Simulation summary

According to DFT (r2SCAN), Cd$_3$ZnTe$_4$ (Amm2, no. 38) (remark: without LO-TO splitting) has a top optical phonon of 160 cm⁻¹.
At the MACE-MPA-0 (machine-learned potential) level, Y$_3$Rh$_2$Ag (P4/mmm, no. 123) shows an energy of formation of -0.69 eV per atom.
At the DFT (r2SCAN) level, AlInSbBi (Pmm2, no. 25) shows a volume of 33.7 Å³ per atom.
At the HISS level, WMoSi$_2$C$_4$ (P3m1, no. 156) (uniaxial ε_[0001] = +2%, ε$_⊥$ = 0) shows a density of states within about 0.2 eV of the Fermi level of 0.228 states/eV per atom, an energy relative to the unstrained cell of 7.783 meV/atom and a uniaxial stress, positive in tension of 10.98 GPa.
At the rVV10 level, PbZnSe$_2$ (R3m, no. 160) (remark: without LO-TO splitting) shows a top optical phonon of 197 cm⁻¹.
At the WC level, NiAlCu$_2$ (I$\bar{4}$m2, no. 119) shows a volume of 11.7 Å³ per atom.
According to DFT (r2SCAN), TaNbPt$_2$Pd$_8$ (C2/m, no. 12) (uniaxial ε_[100] = +4.5%, ε$_⊥$ = 0) has a mean distance to the nearest neighbour of 2.741 Å, a shortest distance from Pt to its first shell of neighbours of 2.729 Å and a longest distance from Pt to its first shell of neighbours of 2.860 Å.
At the hybrid DFT (HSE06) level, BaCa$_2$Sb$_2$ (P$\bar{3}$m1, no. 164) shows a calculated smallest direct gap of 2.181 eV and a hole mass (harmonic mean over directions) of 0.478 m_e.
According to hybrid DFT (HSE06), InAlTe$_3$ (Cc, no. 9) has a lattice constant a of 7.468 Å, a lattice constant b of 13.20 Å, a lattice constant c of 7.380 Å, a density of 4.989 g/cm³, a mean distance to the nearest neighbour of 2.632 Å and a β of the conventional cell of 106.2 °.
According to hybrid DFT (HSE06), Ag$_2$NaAsSe$_4$ (I$\bar{4}$, no. 82) (using the Ag$_2$CuAsSe$_4$ cell parameters) has a calculated band gap of 1.38 eV.
According to DFT (PBEsol), HfTiN$_2$ (Pmma, no. 51) has a lowest optical phonon at the zone centre (negative if imaginary) of 157.5 cm⁻¹, an electron-phonon coupling constant λ of 0.414 and an electrons' mean free path at 300 K of 6.862 nm.
At the DFT (PBEsol) level, Sc2Co (I4/mcm) shows a volume of 17.8 Å³ per atom. As measured, it has a volume of 19.04 Å³/atom (diffraction).
At the DFT (r2SCAN) level, MgHgS$_2$ (R$\bar{3}$m, no. 166) (pressurized to 6 GPa) shows a volume of 21.5 Å³ per atom.
At the DFT (r2SCAN) level, t-hafnia (-3.6% (001) biaxial strain) shows an energy relative to the unstrained cell of 60.34 meV/atom and a mean in-plane stress, positive in tension of -25.27 GPa.
According to optB88-vdW, Hf$_2$ZrTe$_3$S$_2$Se (Cm, no. 8) has a density of states within about 0.4 eV of the Fermi level of 0.206 states/eV per atom and an energy of mixing from Hf2ZrS5Se and Hf2ZrTe5Se in the Cm structure of 14.31 meV/atom.
At the DFT (r2SCAN) level, layered hexagonal MgMoN$_2$ (+1% (0001) biaxial strain) shows an energy relative to the unstrained cell of 4.001 meV/atom and a mean in-plane stress, positive in tension of 6.869 GPa.
According to B3PW91, CaSiN2 (I-42d) has a calculated smallest direct gap of 5.955 eV. Experimentally, CaSiN2 (orthorhombic, Pbca) has an optical gap of 4.16 eV (approximate value, diffuse reflection spectrum).
According to optB86b-vdW, NbWMo$_3$ (Cmcm, no. 63) (remark: doubtful: it includes the strain energy of another functional's geometry) has an energy of mixing from W2Mo3 and Nb2Mo3 in the I4/mmm structure of -17.15 meV/atom.
According to PET-MAD-S 1.6 (machine-learned potential), Li$_4$AgCl$_5$ (R3m, no. 160) has a volume of 21.6 Å³ per atom.
According to DFT (r2SCAN), Nb2N (Pnnm) has a resistivity at 300 K of 21.8 μΩ cm. When Nb2N (phase not stated) is measured, the resistivity is 142 μΩ cm (293 K).
At the hybrid DFT (HSE06) level, Ta4CuGa (I422) (remark: without LO-TO splitting) shows a top optical phonon of 278 cm⁻¹.
According to AM05, SiGeC$_2$ (Ama2, no. 40) has a calculated band gap of 0.00 eV.
At the DFT (LDA) level, SnSiP2 (I-42d) (remark: doubtful: it includes the strain energy of another functional's geometry) shows an energy of formation of 0.03 eV per atom.
At the DFT (r2SCAN) level, Pt2NiGe (Fmmm) shows an energy of formation of -0.32 eV per atom.
At the vdW-DF-cx level, HZO (P$\bar{4}$m2, no. 115) shows a volume of 11.1 Å³ per atom.
At the PET-OMat-S (machine-learned potential) level, Ti$_3$ZnC (P6$_3$/mmc, no. 194) shows an elastic constant C44 of 51.18 GPa, a Poisson's ratio (Hill average) of 0.265, a longitudinal speed of sound in a polycrystal of 6.241 km/s, a transverse speed of sound in a polycrystal of 3.530 km/s and an elastic Debye temperature of 481.7 K.
According to HISS, Zr$_3$Cu$_4$Si$_2$ (P$\bar{6}$2m, no. 189) (using the Zr$_3$Cu$_4$Ge$_2$ cell parameters) has a calculated band gap of 0.00 eV.
According to HISS, Pb$_5$Se$_4$Te (R$\bar{3}$m, no. 166) (pressurized to 8 GPa) has a calculated band gap of 0.46 eV.
According to DFT (PBEsol), Ag2NiSn (P4/mmm) has a density of states within about 0.2 eV of the Fermi level of 0.490 states/eV per atom, a mean Fermi velocity of 6.707 10⁵ m/s, a shear modulus (Hill average) of 31.82 GPa, a Young's modulus (Hill average) of 88.01 GPa, an elastic constant C11 of 154.9 GPa and an elastic constant C12 of 136.3 GPa.
At the DFT (PBEsol) level, PbZn3Se2Te2 (Cm) shows an energy of formation of -0.30 eV per atom.
According to DFT (r2SCAN), Fe$_2$As$_2$O$_7$ (C2/m, no. 12) (remark: doubtful: it relaxed to a cell whose proportions differ from the given one's by over 8%) has a lowest optical phonon at the zone centre (negative if imaginary) of -57.56 cm⁻¹.
According to DFT (LDA), gamma′-trinickel aluminide (Pm$\bar{3}$m, no. 221) (+2% [001] uniaxial strain) has a net moment of 0.08 μB per atom. As measured, unstrained Ni3Al (L12, Pm-3m) has a saturation moment per atom of 0.0575 μB.